Simulation summary

Y$_{3}$CuO$_{6}$ (No. 2) by r2SCAN → mean atomic volume 12.9 Å³/atom
Te2AsPSe (C2/m) by rVV10 → Hill-averaged shear modulus G$_{H}$ 22.74 GPa, VRH Young's modulus 56.92 GPa, highest Gamma-point phonon wavenumber of the calculated cell 262.7 cm⁻¹, Poisson's ratio from the Hill-averaged bulk and shear moduli 0.251
MnCuPt$_{8}$ (No. 83) by AM05 (remark: not the ground state) → density of electronic states g(E) within roughly 0.4 eV on either side of the Fermi level 1.114 states/eV per atom, spin polarisation of the electronic states near the Fermi level 6.99 %, max. atomic spin moment m$_{s}$ 3.662 μB
zinc-blende BeSe, under +4.5% shear between [001] and [110] by PBEsol (remark: without LO-TO splitting) → top zone-centre optical mode 525 cm⁻¹ [observed: BeSe (F-43m): highest zone-centre phonon = 501 cm⁻¹ (film, Raman scattering)]